First-principles data

ZnTe (space group R-3m) was studied in rVV10, where its calculated largest gap near EF equals 0.442 eV and its calculated HOMO-LUMO energy gap ΔEHL equals 0.442 eV. Measurements on ZnTe (cubic, F-43m) find a band gap of 2.2 eV (298 K).
Within HLE17, a titanium substitutional on silicon (Ti_{Si}) in chalcopyrite ZnSiAs2 (Ti doping level: 12.5%) is found to have a calculated largest gap near EF of 1.179 eV and a calculated HOMO-LUMO energy gap ΔEHL of 1.179 eV. When undoped ZnSiAs2 (I-42d) is measured, the band gap is 1.7 eV.
Within HSEsol, a neutral oxygen monovacancy (V_{O}) (3-fold site) in YTaO4 (space group Pmn21, No. 31) (simulation box of 24 atoms) is found to have a calculated largest gap near EF of 3.994 eV and a calculated HOMO-LUMO energy gap ΔEHL of 0.532 eV. In the lab, YTaO4 (phase not stated) shows an optical gap of 5.1 eV (undoped, absorption and luminescence spectra).
M'-GdTaO4 was studied in HSE06, where its calculated largest gap near EF equals 5.641 eV, its calculated HOMO-LUMO energy gap ΔEHL equals 5.641 eV and its largest single-site spin moment (m_max) equals 6.936 μ_B.
A cesium substitutional on rubidium (Cs_{Rb}) in RbCdCO3F (space group P-6c2, No. 188) (site fraction 1/6) was studied in optB88-vdW, where its calculated largest gap near EF equals 3.210 eV and its calculated HOMO-LUMO energy gap ΔEHL equals 3.210 eV. As measured, undoped RbCdCO3F (P-6c2) has a band gap of 5.35 eV (optical absorption edge).
Within HISS, TlCuMnSe2 (space group I-4m2, No. 119) (remark: not the ground state) is found to have a calculated largest gap near EF of 1.722 eV, a calculated HOMO-LUMO energy gap ΔEHL of 1.722 eV and a largest single-site spin moment (m_max) of 4.540 μ_B.
Within DD-RSH-CAM, a selenium substitutional on germanium (Se_{Ge}) in CaIrO3-type MgGeO3 (site fraction 1/6) is found to have a calculated largest gap near EF of 5.205 eV and a calculated HOMO-LUMO energy gap ΔEHL of 5.205 eV. As measured, undoped MgGeO3 (Pbca) has an optical gap of 5.68 eV (polycrystal, 295 K, diffuse reflectance).
A neutral niobium-on-bismuth antisite defect (Nb_{Bi}) in Ba2BiNbO6 (space group I4/m, No. 87) (simulation box of 40 atoms) was studied in r2SCAN, where its calculated largest gap near EF equals 1.468 eV and its calculated HOMO-LUMO energy gap ΔEHL equals 0.000 eV. When Ba2BiNbO6 (double perovskite, R-3) is measured, the band gap is 2.8 eV (film, 300 K, UV-vis-NIR absorption).
An iron substitutional on zinc (Fe_{Zn}) (site 1 of 3) in CdZn5Se6 (space group C222, No. 21) (site fraction 1/10) was studied in r2SCAN, where its calculated largest gap near EF equals 0.859 eV and its calculated HOMO-LUMO energy gap ΔEHL equals 0.859 eV. Measurements on undoped CdZn5Se6 (alloy, F-43m) find a band gap of 2.43 eV (295 K, free-exciton photoluminescence).
Within PBE0, a ruthenium substitutional on lead (Ru_{Pb}) in B1 PbTe (site fraction 1/16) is found to have a calculated largest gap near EF of 1.738 eV and a calculated HOMO-LUMO energy gap ΔEHL of 1.738 eV. Experiment gives undoped PbTe (cubic, Fm-3m) a band gap of 0.31 eV (298 K).
MgCd6Te7 (space group R3m, No. 160) was studied in TASK, where its calculated largest gap near EF equals 2.069 eV and its calculated HOMO-LUMO energy gap ΔEHL equals 2.069 eV.
A tungsten substitutional on tellurium (W_{Te}) in double perovskite Ba2MgTeO6 (site fraction 1/4) was studied in HISS, where its calculated largest gap near EF equals 5.813 eV and its calculated HOMO-LUMO energy gap ΔEHL equals 5.813 eV.
Within PBEsol, a chlorine substitutional on oxygen (Cl_{O}) (next to 3 Lu) in La2LuScO6 (space group P-6m2, No. 187) (site fraction 1/24) (remark: doubtful: the cell, or its vacuum, may be too small for this result) is found to have a calculated largest gap near EF of 1.826 eV and a calculated HOMO-LUMO energy gap ΔEHL of 0.771 eV.
Zr substituting for Sr in tetragonal SrTiO3 (space group I4/mcm) (1 in 8) was studied in PBEsol, where its calculated largest gap near EF equals 2.565 eV and its calculated HOMO-LUMO energy gap ΔEHL equals 0.000 eV. In the lab, undoped SrTiO3 (perovskite, I4/mcm) shows a band gap of 3.26 eV (single crystal, 3 K, optical absorption).
An iridium substitutional on zinc (Ir_{Zn}) in ilmenite-type ZnTiO3 (space group R-3, No. 148) (site fraction 1/14) was studied in HSE06, where its calculated largest gap near EF equals 2.675 eV, its calculated HOMO-LUMO energy gap ΔEHL equals 0.000 eV, its total spin magnetic moment of the cell equals 1 μ_B and its largest single-site spin moment (m_max) equals 0.132 μ_B. Experiment gives undoped ZnTiO3 (R-3) a band gap of 3.1 eV.
A sulfur substitutional on oxygen (S_{O}) (site 3 of 3) in KLaTi2O6 (space group Amm2, No. 38) (site fraction 1/24) was studied in evGW@r²SCAN, where its calculated largest gap near EF equals 4.218 eV and its calculated HOMO-LUMO energy gap ΔEHL equals 4.218 eV.
A neutral oxygen monovacancy (V_{O}) (site 1 of 10) in Ta3NbO10 (space group P1, No. 1) (simulation box of 28 atoms) was studied in LDA, where its calculated largest gap near EF equals 1.955 eV and its calculated HOMO-LUMO energy gap ΔEHL equals 0.685 eV.
A ruthenium substitutional on hafnium (Ru_{Hf}) in tetragonal SrHfO3 (site fraction 1/6) was studied in B1WC (remark: doubtful), where its calculated largest gap near EF equals 1.260 eV. In the lab, undoped SrHfO3 (cubic perovskite, Pm-3m) shows a band gap of 6.1 eV.
Within HSE06, a niobium substitutional on magnesium (Nb_{Mg}) (4-fold site) in Mg2SiO4 (space group Cmc21, No. 36) (site fraction 1/12) is found to have a calculated largest gap near EF of 4.368 eV, a calculated HOMO-LUMO energy gap ΔEHL of 1.322 eV, a total spin magnetic moment of the cell of 1 μ_B and a largest single-site spin moment (m_max) of 0.601 μ_B. Experiment gives undoped Mg2SiO4 (forsterite, Pnma) a band gap of 8.4 eV (single crystal).
Within HSEsol, a neutral native fluorine interstitial (F_{i}) in RbAuF6 (space group R-3, No. 148) (simulation box of 24 atoms) is found to have a calculated largest gap near EF of 3.755 eV, a calculated HOMO-LUMO energy gap ΔEHL of 3.755 eV, a total spin magnetic moment of the cell of 1 μ_B and a largest single-site spin moment (m_max) of 0.760 μ_B.
Within DD-PBE0, a neutral Co-on-As antisite in CoAsO4 (space group Pnc2) (48-atom cell) (remark: doubtful) is found to have a calculated largest gap near EF of 1.103 eV.
Within DD-r²SCANH, a vanadium substitutional on tantalum in Ba2LaTaO6 (space group C2/m, No. 12) (site fraction 1/4) is found to have a calculated largest gap near EF of 4.354 eV and a calculated HOMO-LUMO energy gap ΔEHL of 4.354 eV.
Within DD-r²SCANH, a tellurium substitutional on zinc (Te_{Zn}) in wurtzite ZnO (site fraction 1/18) (remark: doubtful) is found to have a calculated largest gap near EF of 2.014 eV. In experiments on undoped ZnO (P63mc), the band gap is 3.37 eV (300 K).
Within HSE06, an indium substitutional on cadmium (In_{Cd}) (site 3 of 3) in CdHgTe2 (space group P3m1, No. 156) (site fraction 1/9) is found to have a calculated largest gap near EF of 0.354 eV and a calculated HOMO-LUMO energy gap ΔEHL of 0.000 eV.